Computed values

Formula	Space group	Case	Method	Remark	Result	measured
Ca4Co3C5	P-1	-	r²SCAN	-	E_form -0.14 eV atom⁻¹	-
CsCd4P3	P4/mmm	temperature: 900, bands: hse06, doping: 19	Boltzmann transport at a constant relaxation time (r²SCAN's bands fitted to HSE06's, with spin-orbit coupling)	-	S (p = 10¹⁹ cm⁻³, T = 900 K, constant τ) 489 μV K⁻¹; m*_cond (10¹⁹ holes/cm³, 900 K) 1.02 m_0; N_v*K* (p-type, 10¹⁹ cm⁻³, 900 K) 1.8; p-type PF_max (900 K, τ = 10 fs) 47.6 μW/(cm K²); best-axis power factor S²σ at optimal hole doping at 900 K for a relaxation time of 10 fs 69.5 μW/(cm K²); p-type power factor anisotropy at 900 K (best-axis peak over worst-axis value at the same doping) 12.2	-
Gd3Ga5O12	Ia-3d	-	r²SCAN	without LO-TO splitting	ω_max(Γ) 734 cm⁻¹	highest zone-centre phonon = 740.4 cm⁻¹ (295 K, Raman)
Li6BaPt6	Immm	-	r²SCAN	-	shear modulus G 38 GPa; Young's modulus 99 GPa	-
defect chalcopyrite HgGa2S4	-	element: Hg	r²SCAN, harmonic	-	single-axis r.m.s. atomic displacement √⟨u²⟩ of Hg at T = 298 K (r2SCAN meta-GGA) 0.141 Å	-
SrCuGe(11-22) surface	P-6m2	-	r²SCAN	-	electron work function 3.43 eV	-
Ca4MgSn3	I4/mcm	-	r²SCAN	-	net spin moment 0.00 μ_B/atom	-
BaAg2Te2	Pnma	-	MPB, on r²SCAN with the gap of HSE06	-	shortest anomalous-dispersion wavelength λ_min of a waveguide 984 nm	-